DFT results

| Crystal | Space group | System | Functional | Remark | Result | experiment |
|---|---|---|---|---|---|---|
| ClINi | - | 2D sheet, -0.5% biaxial strain in its plane | vdW-DF2 | doubtful | E<sub>vac</sub> − E<sub>VBM</sub> 6.56 eV | - |
| beta-silicon nitride | P6<sub>3</sub>/m | - | GFN1-xTB (tight binding) | - | volume per atom 11.3 Å³/atom | volume 10.39 Å³/atom (200 K, diffraction) |
| AsCu<sub>3</sub>P | Pmm2 | - | PET-OMat-S (machine-learned potential) | - | lowest ω<sub>opt</sub>(Γ) (< 0 if imaginary) 75.56 1/cm | - |
| CCrN<sub>2</sub>Ti<sub>2</sub> | P3m1 | - | MACE-MPA-0 (machine-learned potential) | - | volume per atom 9.1 Å³/atom | - |
| BaHfZn<sub>2</sub> | P4/mmm | +1% uniaxial strain along [110] | SevenNet-l3i5 (machine-learned potential) | doubtful: it relaxed to a cell whose proportions differ from the given one's by over 8%; without LO-TO splitting | ω<sub>max</sub>(Γ) 163 1/cm | - |
| EuPb<sub>3</sub> | Pm-3m | - | LDA | not the ground state; doubtful | D(E) averaged from about 0.2 eV below to about 0.2 eV above E<sub>F</sub> 0.429 states/eV per atom; ⟨v<sub>F</sub>⟩ 3.952 10⁵ m/s; near-E<sub>F</sub> spin polarization 12.85 % | - |
| SiC | P-6m2 | -2% uniaxial strain along [1-100] | GW (G0W0@PBEsol) | - | calculated electronic band gap 2.57 eV | unstrained SiC (4H, P63mc): band gap 3.26 eV (300 K) |
| NaBiS2 | Fdd2 | - | PBE+D3(BJ) | doubtful | energy difference ΔE with respect to the P4/mmm phase -70.00 meV per atom | - |
| CoCu<sub>3</sub> | R-3m | - | PBE | - | D(E) averaged from about 0.2 eV below to about 0.2 eV above E<sub>F</sub> 0.620 states/eV per atom; ⟨v<sub>F</sub>⟩ 4.502 10⁵ m/s; near-E<sub>F</sub> spin polarization -47.10 %; highest spin magnetic moment among all atomic sites 1.552 μ_B | - |
| ordered W<sub>0.5</sub>Mo<sub>0.5</sub>Se<sub>0.5</sub>Te<sub>1.5</sub> | P3m1 | - | rev-vdW-DF2 | - | volume per atom 24.1 Å³/atom | - |
| Mg3ZnS4 | C2/m | -1.2% biaxial strain in the (010) plane | r2SCAN | - | volume per atom 16.9 Å³/atom | - |
| BiO<sub>6</sub>RuTi<sub>2</sub> | R3 | at 5 GPa | PBEsol | - | unit cell dimension a 5.422 Å; lattice parameter c 12.98 Å; calculated density 7.567 g/cm^3; nearest-neighbor distance averaged over all atoms 2.001 Å; ⟨d<sub>NN</sub>⟩ (Ti site, 6-fold coordination) 2.003 Å | - |